formula	space group	case	expt.	functional	remark	result
Co2Ir	I4/mmm	on the lattice of Co2Cu	-	PBE	doubtful	electronic DOS in a window of about ±0.2 eV centered on the Fermi energy 1.337 states/eV per atom
orthorhombic Au4CuIn2Sn	Pmm2	-	-	r2SCAN	doubtful: the k-mesh, or the interpolation on it, may be too coarse	electronic DOS in a window of about ±0.2 eV centered on the Fermi energy 0.328 states/eV per atom
monoclinic HgSnTe3Zn	Cm	-	-	r2SCAN	-	mean bond length between the Sn site and its 4 nearest neighbours 3.093 Å
trigonal ReSSe3Sn	P3m1	-	-	LDA	doubtful: it includes the strain energy of another functional's geometry	formation energy from the elements -0.10 eV per atom
hexagonal CW	P63mc	-	-	PBEsol	-	electronic DOS in a window of about ±0.2 eV centered on the Fermi energy 0.233 states/eV per atom
SnGe3S4	Pm	-	Ge0.75Sn0.25S (Pnma): band gap 1.4 eV (nanostructure, diffuse reflectance)	LAK	-	calculated E_g 1.30 eV
RbBr	Fm-3m	on the lattice of RbI	unstrained RbBr (NaCl type, Fm-3m): zone-centre TO phonon 92.5 cm⁻¹ (infrared absorption)	PBE	without LO-TO splitting	highest-frequency Γ mode without LO–TO splitting 38 cm⁻¹
B20 RuGe	P213	-	-	r2SCAN	-	arithmetic mean of the Voigt and Reuss shear moduli 89.62 GPa; Hill-averaged Young's modulus 231.7 GPa; c11 260.5 GPa; c12 149.5 GPa; c44 123.6 GPa
cubic ordered InAs0.75P0.25	P-43m	+2.4% biaxial strain in the (001) plane, other dimensions held	-	GFN1-xTB (tight binding)	-	lowest ω_opt(Γ) (< 0 if imaginary) 36.32 cm⁻¹
tetragonal AlO4Ta	P-4m2	-	-	PBE	-	calculated minimum direct band gap 2.998 eV
InGa3AlP5	R3m	+1.5% biaxial strain in the (0001) plane	-	r2SCAN	without LO-TO splitting	highest-frequency Γ mode without LO–TO splitting 453 cm⁻¹
MoMnP2	P-3m1	-	-	PET-OMat-S (machine-learned potential)	-	lowest ω_opt(Γ) (< 0 if imaginary) 177.4 cm⁻¹
CrZrCN	P4/mmm	-	-	MACE-MPA-0 (machine-learned potential)	-	c44 126.9 GPa; Poisson's ratio ν_H in the Hill approximation 0.225; longitudinal wave velocity of the polycrystalline aggregate 7.992 km s⁻¹; speed of sound (shear waves, polycrystal) 4.760 km s⁻¹; elastic-constant Debye temperature T_D 712.7 K
MnIr6Ni5	P4/mmm	-	-	PET-OMat-S (machine-learned potential)	-	lowest ω_opt(Γ) (< 0 if imaginary) 46.28 cm⁻¹
CsLiO	Cmcm	-	-	rSCAN	doubtful: it includes the strain energy of another functional's geometry	formation energy from the elements -1.44 eV per atom
half-Heusler GePtTi	-	+1% biaxial strain in the (111) plane, other dimensions held	-	PBE	-	strain-induced change in total energy 3.910 meV atom⁻¹; direction-averaged in-plane stress σ_ip (positive for tension) 3.393 GPa
tetragonal AlLa2O6Sc	I4/m	-1% uniaxial strain along [100]	-	MACE-MPA-0+D3(BJ) (machine-learned potential)	-	average volume per atom 11.9 A^3/atom
monoclinic GeN4Sn2	Pm	-	-	HSE06@PBE	-	calculated minimum direct band gap 1.421 eV
orthorhombic ordered Sn0.5Si0.25Ge0.25O2	Cmmm	-	-	SevenNet-0 (machine-learned potential)	-	arithmetic mean of the Voigt and Reuss shear moduli 108.7 GPa; Hill-averaged Young's modulus 279.4 GPa
monoclinic O3W	P21/c	-	a = 7.297, b = 7.528, c = 7.68 Å (monoclinic, powder, P21/n setting, XRD Rietveld refinement, on the paper's own axes), density 7.2 g/cm³ (monoclinic)	PBE	-	lattice parameter a 7.737 Å; b 7.549 Å; length of lattice vector c 7.865 Å; density 6.705 g/cm³; mean nearest-neighbor separation 1.818 Å; β angle of the conventional unit cell 90.00 °
cubic LaNaNbO6Ti	F-43m	-	-	PBEsol	-	electronic DOS in a window of about ±0.2 eV centered on the Fermi energy 0.209 states/eV per atom
orthorhombic Ti2W	Cmmm	on the lattice of Hf2W	-	r2SCAN	-	electronic DOS in a window of about ±0.2 eV centered on the Fermi energy 1.863 states/eV per atom
trigonal HfPtSe6Sn	P3m1	-1% uniaxial strain along [1-100]	-	SevenNet-0+D3(BJ) (machine-learned potential)	-	strain-induced change in total energy 0.482 meV atom⁻¹; applied uniaxial stress (σ > 0 for tension) -0.650 GPa
cubic GaSb	F-43m	on the lattice of InSb	-	PBE	-	mean nearest-neighbor separation 2.876 Å; mean bond length between the Ga site and its 4 nearest neighbours 2.876 Å